1. HfZr2I2Br4 [Cm]: DFT-HSE06 theoretical E_g 0.99 eV
2. ZnSeO4 [Cmcm]: DFT-r2SCAN theoretical E_g 2.89 eV
3. BePdS2 [P-4m2]: DFT-HSE06 theoretical E_g 1.92 eV
4. Li2LaTa2O7 [I4/mmm]: DFT-r2SCAN theoretical E_g 0.00 eV
5. BaNb2O6 [C2/m]: DFT-HSE06 theoretical E_g 5.07 eV; vs measured: BaNb2O6 (C2221): band gap = 3.77 eV (powder, diffuse reflectance)
6. Rb2LiGaF6 [P4/mmm]: DFT-HSE06 theoretical E_g 7.44 eV
7. alpha-HC(NH2)2SnI3 [Amm2]: r2SCAN+rVV10 theoretical E_g 1.01 eV
8. SrGa3 [Cmcm]: r2SCAN+rVV10 theoretical E_g 0.00 eV